Computed values

Task: estimate the r2SCAN result for Zn6NSbBi2 (space group Fm-3m, cubic).
Answer: density 7.692 g/cm³, mean distance to the nearest neighbour 2.351 Å, lattice constant a 9.348 Å and mean distance from the Sb site to its 6 nearest neighbours 2.641 Å

Task: estimate the r2SCAN result for MnAuCoGe (space group F-43m, cubic) (at the lattice parameters of MnRhCoGe).
Answer: density of states within about 0.2 eV of the Fermi level 0.606 states/eV per atom, mean Fermi velocity 3.663 10⁵ m/s, spin polarisation near the Fermi level -50.67 %, elastic constant C11 146.0 GPa, elastic constant C12 243.2 GPa and elastic constant C44 86.03 GPa

Task: estimate the r2SCAN result for Ag2Au2Sn (space group P3m1, trigonal) (at the lattice parameters of In2Au2Sn) (remark: doubtful).
Answer: density of states within about 0.2 eV of the Fermi level 0.350 states/eV per atom

Task: estimate the PET-OMAD-S (machine-learned potential) result for Cd2SnS3 (space group Immm, orthorhombic).
Answer: elastic Debye temperature 271.8 K

Task: estimate the r2SCAN+D3(BJ) result for CdI2-type silicon disulfide (space group P-3m1, trigonal).
Answer: mean electron mass 0.38 m_e

Q: What does r2SCAN give for MoReS3Se (space group P3m1, trigonal) (external pressure of 2 GPa)?
A: The net moment is 0.1 μB/atom.

When Co4N (Pm-3m) is measured, the ordered moment is 1.43 μB (film, for Co, 300 K, XMCD).
Task: estimate the r2SCAN result for Co4N (space group Pm-3m) (+2.25% biaxial strain in the (001) plane, other dimensions held).
Answer: density of states within about 0.2 eV of the Fermi level 0.988 states/eV per atom, spin polarisation near the Fermi level -81.33 %, largest spin moment on one atom 2.106 μB, energy relative to the unstrained cell 15.98 meV/atom and mean in-plane stress, positive in tension 10.72 GPa

Q: What does r2SCAN+SOC give for CoRhCl6 (space group R-3, rhombohedral)?
A: The net moment is 0.5 μB/atom.

Q: What does LDA give for Fe5Ge7 (space group I4mm, tetragonal)?
A: The net moment is 0.5 μB/atom.

Q: What does LDA give for Be3Cd3SeTe5 (space group P3m1, trigonal) (remark: doubtful: it includes the strain energy of another functional's geometry)?
A: The energy of formation is -0.3 eV/atom.

Q: What does r2SCAN give for CrNi3 (space group Pmmm) (+1% biaxial strain in the (001) plane)?
A: The volume is 11 Å³/atom.

Q: What does SOGGA give for NbWCu2Al4 (space group C2)?
A: The calculated band gap is 0.0 eV.

Q: What does HSE06 give for BaCaMnCoO5 (space group I4/mmm) (-1% uniaxial strain along [001]) (remark: doubtful: the run may have ended in a false, metastable or unconverged electronic or spin state)?
A: The calculated band gap is 0.0 eV.

Task: estimate the r2SCAN+D3(BJ)+SOC result for C8H28F6N2O4V2 (space group P-1, triclinic) (external pressure of 1 GPa).
Answer: largest spin moment on one atom 1.031 μB and largest orbital moment on one atom, in size 0.012 μB

Q: What does HSE06 give for Ta6CuP2 (space group P-62m, hexagonal)?
A: The density of states within about 0.2 eV of the Fermi level is 0.551 states/eV per atom.

Task: estimate the HSE06 result for Pd7Pb (space group Fm-3m, cubic).
Answer: energy of formation -0.3 eV/atom

Q: What does LDA+SOC give for NiCoPd3Al (space group P-6m2) (on the lattice of NiAuPd3Al)?
A: The density of states within about 0.2 eV of the Fermi level is 1.254 states/eV per atom, the largest spin moment on one atom is 1.908 μB and the largest orbital moment on one atom, in size is 0.155 μB.

Q: What does r2SCAN give for Zr3TaNb8 (space group R3m, rhombohedral) ((10-10) biaxial strain, ε = -0.5%)?
A: The strain normal to the (10-10) plane is 0.686 %.

Task: estimate the r2SCAN result for Pb3Hg2S4Se (space group R3m, rhombohedral) (remark: doubtful: it includes the strain energy of another functional's geometry).
Answer: energy of formation -0.4 eV/atom

Q: What does HSE06 give for Na2SrSnSe4 (space group I-42m, tetragonal)?
A: The calculated smallest direct gap is 2.931 eV.

Q: What does r2SCAN give for Co6Sn5Al (space group Cmmm, orthorhombic) ((010) biaxial strain, ε = +3.6%)?
A: The lattice constant a is 4.509 Å, the lattice constant b is 12.58 Å, the lattice constant c is 6.372 Å, the density is 8.948 g/cm³, the mean distance to the nearest neighbour is 2.594 Å and the shortest distance from Co to its first shell of neighbours is 2.567 Å.

Q: What does PET-MAD-S 1.6 (machine-learned potential) give for Ti6ZnSn (space group P4/mmm, tetragonal) ((001) biaxial strain, ε = -1.5%)?
A: The volume is 17 Å³/atom.

Q: What does mBEEF give for FePd4Au (space group Pmmm, orthorhombic) (parallel magnetic moments)?
A: The largest spin moment on one atom is 3.436 μB.

Experiment gives V3Ge (Pm-3n) a volume of 13.65 Å³/atom (diffraction).
Task: estimate the TM result for A15 V3Ge.
Answer: volume 13 Å³/atom

Q: What does r2SCAN give for CrTi2HfC2N2 (space group Cm, monoclinic) (ordering with Cm symmetry, 42% of pairs unlike)?
A: The calculated band gap is 0.0 eV.

Task: estimate the PBEsol result for Cu3Tl2SeS (space group R3m, rhombohedral) (remark: without LO-TO splitting).
Answer: top optical phonon 365 cm-1

Task: estimate the MACE-MPA-0+D3(BJ) (machine-learned potential) result for Ag2ZnGeS2Se2 (space group Fmm2, orthorhombic).
Answer: shear modulus (Hill average) 12.78 GPa, Young's modulus (Hill average) 35.69 GPa, Poisson's ratio (Hill average) 0.396, longitudinal speed of sound in a polycrystal 3.771 km/s, transverse speed of sound in a polycrystal 1.565 km/s and elastic Debye temperature 185.6 K

Q: What does r2SCAN give for ZnSiSbAs (space group I2_12_12_1, orthorhombic)?
A: The density is 4.932 g/cm³, the mean distance to the nearest neighbour is 2.468 Å, the lattice constant a is 5.812 Å, the lattice constant b is 5.865 Å, the lattice constant c is 11.46 Å and the mean distance from the Zn site to its 4 nearest neighbours is 2.546 Å.

Task: estimate the TPSS result for MgRh2Zn3Si2 (space group P3m1, trigonal).
Answer: density of states within about 0.2 eV of the Fermi level 0.186 states/eV per atom

Q: What does HSE06+D3 give for C4H5N3Se (space group P-1, triclinic) (external pressure of 4.5 GPa)?
A: The volume is 9 Å³/atom.

Q: What does PBEsol give for Sr3Mg2Ag2Sb4 (space group P-3m1, trigonal)?
A: The shear modulus (Hill average) is 28.68 GPa, the Young's modulus (Hill average) is 71.06 GPa, the elastic constant C11 is 99.82 GPa, the elastic constant C12 is 37.93 GPa, the elastic constant C13 is 22.87 GPa and the elastic constant C33 is 59.70 GPa.

Q: What does r2SCAN give for V2MoSn (space group Ama2) (remark: doubtful: the average over energy may be far from the value at the Fermi level itself, and can even change the other way)?
A: The density of states within about 0.2 eV of the Fermi level is 0.508 states/eV per atom.